Benchmark for Bi2S3 (Pnma)

### Lattice thermal conductivity at 300 K
| source | value | notes |
|---|---|---|
| lab | 0.8 W/(m K) | thermal conductivity, undoped bulk |
| lab | 0.021 W/(cm K), or 2.1 W/(m K) | thermal conductivity |
| lab | 0.87 W/(m K) | thermal conductivity, polycrystal, 295 K |
| lab | 0.74 W/(m K) | thermal conductivity, polycrystal, 298 K, approximate, spark plasma sintered, 200-300 nm grains, 96.8% dense |
| Boltzmann equation in r2SCAN+rVV10 | 1.38 W/(m K) | calculated |

### Cohesive energy
| source | value | notes |
|---|---|---|
| lab | 1393.7 kJ/mol, or 2.8889 eV per atom | 298 K, enthalpy of atomisation at 298.15 K |
| lab | 2.89 eV per atom | heats of formation |
| r2SCAN+rVV10 | 3.26 eV/atom | calculated |

### Electron mass
| source | value | notes |
|---|---|---|
| lab | 0.76 m_e | polycrystal, 3.4e+19 carriers per cm³, 295 K |
| DFT (LDA) | 0.412 m_e | calculated |
| PBE+D3(BJ) | 0.403 m_e | calculated |

### Density
| source | value | notes |
|---|---|---|
| lab | 6.78 g/cm³ | orthorhombic, 298 K |
| lab | 6.81 g/cm³ | orthorhombic |
| DFT-PBEsol | 7.34 g/cm³ | calculated |
| r2SCAN+D4 | 7.12 g/cm³ | calculated |
| HSE06+D3 | 7.23 g/cm³ | calculated |
| PBE+D3(BJ) | 7.049 g/cm³ | calculated |
| r2SCAN+rVV10 | 7.15 g/cm³ | calculated |

### Formation energy
| source | value | notes |
|---|---|---|
| lab | -143 kJ/mol, or -0.296 eV/atom | formation enthalpy, 298 K |
| lab | -143.1 kJ/mol, or -0.2966 eV/atom | formation enthalpy, 298 K, tabulated standard enthalpy of formation |
| r2SCAN+rVV10 | -0.399 eV/atom | calculated |
| r2SCAN+D4 | -0.394 eV/atom | calculated |
| DFT-PBEsol | -0.358 eV/atom | calculated |
| HSE06+D3 | -0.434 eV/atom | calculated |

### Static dielectric constant
| source | value | notes |
|---|---|---|
| lab | 100 | single crystal |
| HSE06+D3 | 64.8 | calculated |